Calculated properties

We ran Boltzmann equation in PET-MAD, on a structure that the potential relaxed and DFT didn't on Ba3Hf2O7 (I4/mmm) (temperature: 300) and found that its relative coherence contribution to the lattice thermal conductivity at 300 K (BTE, machine-learned potential) is 9.00 %, its four-phonon scattering fraction for heat-carrying phonons at 300 K (BTE, MLIP) is 11.1 %, its phonon mean free path at 50% cumulative lattice thermal conductivity at 300 K (BTE, machine-learning potential) is 13.6 nm, its 300 K lattice thermal conductivity (LTC) along a from the Peierls–Boltzmann equation using a machine-learned potential is 5.17 W/(m K), its lattice thermal conductivity along the b axis at 300 K from the Boltzmann transport equation with a machine-learning potential is 5.17 W/(m K) and its c-axis κ_lat at 300 K from Boltzmann transport with a machine-learned force field is 2.80 W/(m K).

We ran Boltzmann equation in PET-MAD, on a structure that the potential relaxed and DFT didn't on Ag1 P1 Rb1 S3 (C2/m) (temperature: 300) and found that its relative coherence contribution to the lattice thermal conductivity at 300 K (BTE, machine-learned potential) is 20.23 %, its four-phonon scattering fraction for heat-carrying phonons at 300 K (BTE, MLIP) is 19.2 %, its phonon mean free path at 50% cumulative lattice thermal conductivity at 300 K (BTE, machine-learning potential) is 6.2 nm, its 300 K lattice thermal conductivity (LTC) along a from the Peierls–Boltzmann equation using a machine-learned potential is 0.42 W/(m K), its lattice thermal conductivity along the b axis at 300 K from the Boltzmann transport equation with a machine-learning potential is 0.53 W/(m K) and its c-axis κ_lat at 300 K from Boltzmann transport with a machine-learned force field is 1.03 W/(m K).

We ran Boltzmann equation in PET-MAD, on a structure that the potential relaxed and DFT didn't on Ca2 Cd1 S2 Se1 (Cmcm) (temperature: 300) and found that its relative coherence contribution to the lattice thermal conductivity at 300 K (BTE, machine-learned potential) is 5.21 %, its four-phonon scattering fraction for heat-carrying phonons at 300 K (BTE, MLIP) is 10.4 %, its phonon mean free path at 50% cumulative lattice thermal conductivity at 300 K (BTE, machine-learning potential) is 26.9 nm, its 300 K lattice thermal conductivity (LTC) along a from the Peierls–Boltzmann equation using a machine-learned potential is 2.16 W/(m K), its lattice thermal conductivity along the b axis at 300 K from the Boltzmann transport equation with a machine-learning potential is 2.17 W/(m K) and its c-axis κ_lat at 300 K from Boltzmann transport with a machine-learned force field is 8.65 W/(m K).

When Ti6O11 (P-1) (temperature: 300) is calculated with Boltzmann equation in PET-OMat, on a structure that the potential relaxed and DFT didn't, the relative coherence contribution to the lattice thermal conductivity at 300 K (BTE, machine-learned potential) is 34.09 %, the four-phonon scattering fraction for heat-carrying phonons at 300 K (BTE, MLIP) is 9.5 %, the phonon mean free path at 50% cumulative lattice thermal conductivity at 300 K (BTE, machine-learning potential) is 15.5 nm, the 300 K lattice thermal conductivity (LTC) along a from the Peierls–Boltzmann equation using a machine-learned potential is 2.73 W/(m K), the lattice thermal conductivity along the b axis at 300 K from the Boltzmann transport equation with a machine-learning potential is 3.11 W/(m K) and the c-axis κ_lat at 300 K from Boltzmann transport with a machine-learned force field is 2.37 W/(m K).

When La3YO6 (Ia-3) (temperature: 300) is calculated with Boltzmann equation in PET-MAD, on a structure that the potential relaxed and DFT didn't, the relative coherence contribution to the lattice thermal conductivity at 300 K (BTE, machine-learned potential) is 10.55 %, the four-phonon scattering fraction for heat-carrying phonons at 300 K (BTE, MLIP) is 2.3 %, the phonon mean free path at 50% cumulative lattice thermal conductivity at 300 K (BTE, machine-learning potential) is 84.1 nm, the 300 K lattice thermal conductivity (LTC) along a from the Peierls–Boltzmann equation using a machine-learned potential is 5.68 W/(m K), the lattice thermal conductivity along the b axis at 300 K from the Boltzmann transport equation with a machine-learning potential is 5.68 W/(m K) and the c-axis κ_lat at 300 K from Boltzmann transport with a machine-learned force field is 5.68 W/(m K).

When zincblende BePo (F-43m) (temperature: 300) is calculated with Boltzmann equation in PET-MAD, on a structure that the potential relaxed and DFT didn't, the relative coherence contribution to the lattice thermal conductivity at 300 K (BTE, machine-learned potential) is 0.35 %, the four-phonon scattering fraction for heat-carrying phonons at 300 K (BTE, MLIP) is 18.6 %, the phonon mean free path at 50% cumulative lattice thermal conductivity at 300 K (BTE, machine-learning potential) is 165.4 nm, the 300 K lattice thermal conductivity (LTC) along a from the Peierls–Boltzmann equation using a machine-learned potential is 51.40 W/(m K), the lattice thermal conductivity along the b axis at 300 K from the Boltzmann transport equation with a machine-learning potential is 51.40 W/(m K) and the c-axis κ_lat at 300 K from Boltzmann transport with a machine-learned force field is 51.40 W/(m K).

We ran Boltzmann equation in PET-MAD, on a structure that the potential relaxed and DFT didn't on Cu2 O1 (Pn-3m) (temperature: 300) and found that its relative coherence contribution to the lattice thermal conductivity at 300 K (BTE, machine-learned potential) is 5.74 %, its four-phonon scattering fraction for heat-carrying phonons at 300 K (BTE, MLIP) is 30.8 %, its phonon mean free path at 50% cumulative lattice thermal conductivity at 300 K (BTE, machine-learning potential) is 6.5 nm, its 300 K lattice thermal conductivity (LTC) along a from the Peierls–Boltzmann equation using a machine-learned potential is 4.37 W/(m K), its lattice thermal conductivity along the b axis at 300 K from the Boltzmann transport equation with a machine-learning potential is 4.37 W/(m K) and its c-axis κ_lat at 300 K from Boltzmann transport with a machine-learned force field is 4.37 W/(m K). Experimentally, it has a thermal conductivity of 0.0558 W/(cm K), or 5.58 W/(m K) (299.6 K, 99.96% pure, large single crystal).

We ran Boltzmann equation in PET-MAD, on a structure that the potential relaxed and DFT didn't on B2 Hf1 O6 Pb1 (R-3) (temperature: 300) and found that its relative coherence contribution to the lattice thermal conductivity at 300 K (BTE, machine-learned potential) is 12.21 %, its four-phonon scattering fraction for heat-carrying phonons at 300 K (BTE, MLIP) is 11.6 %, its phonon mean free path at 50% cumulative lattice thermal conductivity at 300 K (BTE, machine-learning potential) is 6.2 nm, its 300 K lattice thermal conductivity (LTC) along a from the Peierls–Boltzmann equation using a machine-learned potential is 2.80 W/(m K), its lattice thermal conductivity along the b axis at 300 K from the Boltzmann transport equation with a machine-learning potential is 2.80 W/(m K) and its c-axis κ_lat at 300 K from Boltzmann transport with a machine-learned force field is 2.14 W/(m K).

We ran Boltzmann equation in PET-MAD, on a structure that the potential relaxed and DFT didn't on Ga4 O7 Sn1 (Pmn2_1) (temperature: 300) and found that its relative coherence contribution to the lattice thermal conductivity at 300 K (BTE, machine-learned potential) is 7.25 %, its four-phonon scattering fraction for heat-carrying phonons at 300 K (BTE, MLIP) is 16.1 %, its phonon mean free path at 50% cumulative lattice thermal conductivity at 300 K (BTE, machine-learning potential) is 38.8 nm, its 300 K lattice thermal conductivity (LTC) along a from the Peierls–Boltzmann equation using a machine-learned potential is 3.78 W/(m K), its lattice thermal conductivity along the b axis at 300 K from the Boltzmann transport equation with a machine-learning potential is 3.46 W/(m K) and its c-axis κ_lat at 300 K from Boltzmann transport with a machine-learned force field is 3.62 W/(m K).

When Ag2ZnSnS4 (I-4) (temperature: 300, grain: 20) is calculated with Boltzmann equation in PET-MAD, on a structure that the potential relaxed and DFT didn't, the relative coherence contribution to the lattice thermal conductivity at 300 K (BTE, machine-learned potential) is 16.33 %, the four-phonon scattering fraction for heat-carrying phonons at 300 K (BTE, MLIP) is 32.0 %, the phonon mean free path at 50% cumulative lattice thermal conductivity at 300 K (BTE, machine-learning potential) is 8.1 nm, the 300 K lattice thermal conductivity (LTC) along a from the Peierls–Boltzmann equation using a machine-learned potential is 0.73 W/(m K), the lattice thermal conductivity along the b axis at 300 K from the Boltzmann transport equation with a machine-learning potential is 0.73 W/(m K) and the c-axis κ_lat at 300 K from Boltzmann transport with a machine-learned force field is 0.65 W/(m K).

When Al2Si2O7 (C2/c) (temperature: 300) is calculated with Boltzmann equation in PET-MAD, on a structure that the potential relaxed and DFT didn't, the relative coherence contribution to the lattice thermal conductivity at 300 K (BTE, machine-learned potential) is 3.19 %, the four-phonon scattering fraction for heat-carrying phonons at 300 K (BTE, MLIP) is 6.0 %, the phonon mean free path at 50% cumulative lattice thermal conductivity at 300 K (BTE, machine-learning potential) is 87.0 nm, the 300 K lattice thermal conductivity (LTC) along a from the Peierls–Boltzmann equation using a machine-learned potential is 17.48 W/(m K), the lattice thermal conductivity along the b axis at 300 K from the Boltzmann transport equation with a machine-learning potential is 17.48 W/(m K) and the c-axis κ_lat at 300 K from Boltzmann transport with a machine-learned force field is 16.20 W/(m K).

When Cu1 Ga1 Te2 (I-42d) (temperature: 300) is calculated with Boltzmann equation in PET-MAD, on a structure that the potential relaxed and DFT didn't, the relative coherence contribution to the lattice thermal conductivity at 300 K (BTE, machine-learned potential) is 1.12 %, the four-phonon scattering fraction for heat-carrying phonons at 300 K (BTE, MLIP) is 15.3 %, the phonon mean free path at 50% cumulative lattice thermal conductivity at 300 K (BTE, machine-learning potential) is 190.8 nm, the 300 K lattice thermal conductivity (LTC) along a from the Peierls–Boltzmann equation using a machine-learned potential is 12.25 W/(m K), the lattice thermal conductivity along the b axis at 300 K from the Boltzmann transport equation with a machine-learning potential is 12.25 W/(m K) and the c-axis κ_lat at 300 K from Boltzmann transport with a machine-learned force field is 12.14 W/(m K). Measurements on it find a thermal conductivity of 8 W/(m K) (polycrystal, 295 K, laser flash with Dulong-Petit heat capacity) and a thermal conductivity of 0.064 W/(cm K) (chalcopyrite).